Crystal	Symmetry	Method	Static dielectric constant	experimental value
zinc silicate phase IV	-	r2SCAN	8	Zn2SiO4 (willemite): static permittivity = 6.6 (ceramic, millimeter-wave frequency)
MgVF6	#2	r2SCAN+U and HSE06	6	-
Mg3Al2N4	C2/c	r2SCAN	15	-
Ba2S3	#109	r2SCAN and r2SCAN+rVV10	13	-
KNa2BN2	#139	r2SCAN	9	-
AlSbO3	#148	r2SCAN and r2SCAN+rVV10	7	-
Ba5Fe4S11	#31	r2SCAN+rVV10 and HSE06	13	-
tetragonal PbTiO3	P4mm	r2SCAN	40	static permittivity = 200 (perovskite, approximate value)
La4N2Se3	#15	r2SCAN and r2SCAN+rVV10	19	-
Zn2Ti3O8	#212	r2SCAN	23	-
potassium manganese chloride	#62	r2SCAN+U and HSE06	9	-
Mg2GaCr3S8	#166	r2SCAN and HSE06	10	-
rutile tin dioxide	#136	r2SCAN	11	static permittivity = 9 (ceramic)
La4MnOSe6	P63mc	r2SCAN and HSE06	23	-
B1 potassium iodide	-	r2SCAN and r2SCAN+rVV10	5	static permittivity = 4.68 (4.2 K)
ordered MgTe0.75S0.25	#31	r2SCAN and r2SCAN+rVV10	7	-